Simulation summary

With r²SCAN, we obtain for the In$_2$AgAsSe$_2$ (101) surface (Cc, #9) a surface energy of 0.38 J/m².
With r²SCAN, we obtain for the AlAg (10$\bar{1}$0) surface (P$\bar{6}$m2, #187) an adsorption energy of H2O by r2SCAN of -0.52 eV, an adsorption energy of NH3 by r2SCAN of -0.84 eV and an adsorption energy of H2O less that of NH3 by r2SCAN of 0.322 eV.
With r²SCAN, we obtain for double perovskite IrCoLa$_2$O$_6$ a density of 8.34 g/cm³, an energy above competing phases of 27 meV/atom, a cohesive energy of 6.08 eV/atom and a states at Fermi level of 0.20 per eV per atom.
With r²SCAN, we obtain for Ba$_8$Sr$_7$WO$_{32}$ (P1, #1) a density of 5.14 g/cm³, an energy above competing phases of 138 meV/atom and a cohesive energy of 4.72 eV/atom.
Calculations on RhYSi (Pnma, #62) with r²SCAN yield a net moment of 0.00 μB per atom.
With r²SCAN, we obtain for defect chalcopyrite mercury thiogallate (I$\bar{4}$, #82) a bulk modulus of 44 GPa. In experiments on HgGa2S4 (I-4), the bulk modulus is 48.1 GPa (defect chalcopyrite, powder, high-pressure experiment).
With r2SCAN+U, we obtain for the iron(II) titanate (010) surface (P$\bar{1}$, #2) (on: cation) an adsorption energy of NH3 on a metal or metalloid ion of -1.33 eV.
With HSE06, we obtain for SnTiO$_4$ (I4$_1$md, #109) a complexity factor of the electrons in HSE06 of 1.1, an electron mass in HSE06, in the lightest direction of 0.63 mₑ, an electron mass in HSE06, in the heaviest direction of 1.48 mₑ, a least vertical distance from the electrons' band to the next, near its edge, in HSE06 of 0.52 eV, an assured complexity factor of the electrons in HSE06 of 1.1 and an assured density-of-states mass of the electrons in HSE06 of 1.07 mₑ.
With r²SCAN, we obtain for Bi$_3$La$_5$ (P6$_3$/mcm, #193) (remark: the magnetic order is undecided) a net moment of 0.21 μB per atom.
With HSE06, we obtain for InZr$_2$N (R$\bar{3}$m, #166) a calculated band gap of 0.00 eV.
With r²SCAN, we obtain for Lu$_3$GdO$_6$ (Ibca, #73) a shear modulus of 70 GPa and a Young's modulus of 182 GPa.
Calculations on the GaFeMn (210) surface (Pnma, #62) with r²SCAN (remark: on (210), O next to Mn, H to Fe) yield a barrier to splitting adsorbed H2O in r2SCAN of 0.56 eV, a barrier to splitting gaseous H2O in r2SCAN of 0.03 eV and a transition-state energy for splitting H2O in r2SCAN of 0.028 eV.
Calculations on Fe$_5$Sr$_5$O$_{14}$ (C2/m, #12) with r²SCAN yield a bulk modulus of 150 GPa.
Calculations on copper thiophosphate (Pmn2$_1$, #31) with HSE06 yield a calculated least direct gap of 2.36 eV.
Calculations on arsenic trioxide (P2$_1$, #4) with G0W0@r2SCAN yield a calculated band gap by G0W0 of 5.68 eV. Experimentally, As2O3 (phase not stated) has a band gap of 4.0 eV.
Calculations on hexagonal FeInO3 (P63/mmc) with r2SCAN+U yield a volume of 11.8 Å³ per atom. In experiments on it, the volume is 11.67 Å³/atom (296 K, diffraction).
Calculations on Al$_3$GaN$_4$ (Pm, #6) with r2SCANh yield a calculated band gap of 4.95 eV. In experiments on Al0.75Ga0.25N (alloy, wurtzite, P63mc), the band gap is 5.25 eV (film, 300 K, deep-UV photoluminescence).
With r²SCAN, we obtain for Tb$_2$Pb$_2$O$_7$ (Fd$\bar{3}$m, #227) a density of 9.20 g/cm³ and an energy above competing phases of -50 meV/atom.
With r²SCAN, we obtain for V2Si (I4/mcm) a shear modulus of 119 GPa and a Young's modulus of 299 GPa.
Calculations on ZnNd$_2$BaO$_5$ (I4/mcm, #140) with DD-r2SCANH (remark: 4f levels left out) yield an excess of the least direct gap over the band gap by DD-r2SCANH of 0.21 eV.
Calculations on Ga$_7$BiAg$_8$O$_{16}$ (C2/m, #12) with r2SCANh yield a volume of 12.5 Å³ per atom.
With vdW-DF-cx, we obtain for Nb$_2$CSe$_2$ (P$\bar{3}$m1, #164) a volume of 16.9 Å³ per atom.
With r²SCAN, we obtain for the (0001) surface of Sr3Mg16 (P63/mmc) (remark: on the Sr3Mg4 side of (0001), next to Mg and Sr) an energy of H2's fragments side by side in r2SCAN of -1.42 eV.
With r2SCAN+rVV10, we obtain for CdHg$_2$TeSe$_2$ (Cmc2$_1$, #36) an energy of formation of -0.34 eV per atom.